Calculations on monoclinic Cu2SiS3 with r2SCAN meta-GGA yield a dE_g/dP of 65.0 meV/GPa, a theoretical ∂E_g/∂(ln V) of -5.76 eV, a theoretical rate of change of the minimum vertical gap with the natural logarithm of volume of -5.76 eV and a bulk modulus of 88.6 GPa. With r2SCAN meta-GGA, we obtain for Na2SiAs2 [Ibam] a dE_g/dP of 0.5 meV/GPa, a theoretical ∂E_g/∂(ln V) of -0.02 eV, a theoretical rate of change of the minimum vertical gap with the natural logarithm of volume of 0.56 eV and a bulk modulus of 29.8 GPa. When ScVO4 (zircon, I41/amd) is measured, the bulk modulus is 178 GPa (300 K, high-pressure powder XRD). Calculations on scheelite-type ScVO4 [I41/a] with r2SCAN meta-GGA yield a dE_g/dP of 1.8 meV/GPa, a theoretical ∂E_g/∂(ln V) of -0.30 eV, a theoretical rate of change of the minimum vertical gap with the natural logarithm of volume of -0.30 eV and a bulk modulus of 172 GPa. With r2SCAN meta-GGA, we obtain for K3DySi2O7 [P6_3/mcm] (remark: 4f levels left out) a dE_g/dP of 27.4 meV/GPa, a theoretical ∂E_g/∂(ln V) of -2.67 eV, a theoretical rate of change of the minimum vertical gap with the natural logarithm of volume of -2.67 eV and a bulk modulus of 97.2 GPa. Calculations on SrAl2Te4 [Cccm] with r2SCAN+rVV10 yield a dE_g/dP of -39.1 meV/GPa, a theoretical ∂E_g/∂(ln V) of 1.09 eV, a theoretical rate of change of the minimum vertical gap with the natural logarithm of volume of 0.47 eV and a bulk modulus of 27.9 GPa. With r2SCAN+rVV10, we obtain for C6H15N3OP2 [P-3] a dE_g/dP of -2.6 meV/GPa, a theoretical ∂E_g/∂(ln V) of 0.03 eV, a theoretical rate of change of the minimum vertical gap with the natural logarithm of volume of 0.07 eV and a bulk modulus of 12.3 GPa. Calculations on Sr2CuF6 [Pba2] with r2SCAN meta-GGA yield a dE_g/dP of -35.4 meV/GPa, a theoretical ∂E_g/∂(ln V) of 2.42 eV, a theoretical rate of change of the minimum vertical gap with the natural logarithm of volume of 2.42 eV, a fractional change in magnetic moment per fractional change in volume of 0.06 and a bulk modulus of 68.4 GPa. With r2SCAN meta-GGA, we obtain for Ag2InGaO4 [P-3m1] a dE_g/dP of 16.0 meV/GPa, a theoretical ∂E_g/∂(ln V) of -2.14 eV, a theoretical rate of change of the minimum vertical gap with the natural logarithm of volume of -3.56 eV and a bulk modulus of 134 GPa. Calculations on Pt2IrO6 [C2/m] with r2SCAN+rVV10 yield a dE_g/dP of -4.8 meV/GPa, a theoretical ∂E_g/∂(ln V) of 0.26 eV, a theoretical rate of change of the minimum vertical gap with the natural logarithm of volume of 0.08 eV, a fractional change in magnetic moment per fractional change in volume of -0.12 and a bulk modulus of 54.7 GPa. With r2SCAN+rVV10, we obtain for BaLaAuTe3 [Cmcm] a dE_g/dP of -38.0 meV/GPa, a theoretical ∂E_g/∂(ln V) of 1.48 eV, a theoretical rate of change of the minimum vertical gap with the natural logarithm of volume of 0.79 eV and a bulk modulus of 38.8 GPa. Calculations on Rb2H7P3O9 [P-1] with r2SCAN meta-GGA yield a dE_g/dP of 206 meV/GPa, a theoretical ∂E_g/∂(ln V) of -2.82 eV, a theoretical rate of change of the minimum vertical gap with the natural logarithm of volume of -2.71 eV and a bulk modulus of 13.7 GPa. Calculations on La4Se7S [P1] with r2SCAN+rVV10 yield a dE_g/dP of -61.7 meV/GPa, a theoretical ∂E_g/∂(ln V) of 4.28 eV, a theoretical rate of change of the minimum vertical gap with the natural logarithm of volume of 3.39 eV and a bulk modulus of 69.3 GPa. With r2SCAN+U, we obtain for BiVO(PO4) [P-1] a dE_g/dP of 4.5 meV/GPa, a theoretical ∂E_g/∂(ln V) of -0.35 eV, a theoretical rate of change of the minimum vertical gap with the natural logarithm of volume of -0.43 eV, a fractional change in magnetic moment per fractional change in volume of 0.05 and a bulk modulus of 76.9 GPa. As measured, ZnSe (F-43m) has a pressure slope of the gap of 72 meV/GPa and a bulk modulus of 61.8 GPa. With r2SCAN meta-GGA, we obtain for 4H-zinc selenide a dE_g/dP of 66.2 meV/GPa, a theoretical ∂E_g/∂(ln V) of -4.30 eV, a theoretical rate of change of the minimum vertical gap with the natural logarithm of volume of -4.30 eV and a bulk modulus of 65.0 GPa. Experiment gives CaCrO4 (I41/amd) a bulk modulus of 103.7 GPa (powder, energy-dispersive X-ray diffraction in a diamond anvil cell). With r2SCAN meta-GGA, we obtain for CaCrO4 [I41/a] a dE_g/dP of -6.1 meV/GPa, a theoretical ∂E_g/∂(ln V) of 0.53 eV, a theoretical rate of change of the minimum vertical gap with the natural logarithm of volume of 0.86 eV and a bulk modulus of 88.1 GPa. Calculations on orthorhombic perovskite EuRhO3 with r2SCAN meta-GGA yield a dE_g/dP of 1.5 meV/GPa, a theoretical ∂E_g/∂(ln V) of -0.29 eV, a theoretical rate of change of the minimum vertical gap with the natural logarithm of volume of -0.36 eV, a fractional change in magnetic moment per fractional change in volume of 0.17 and a bulk modulus of 194 GPa.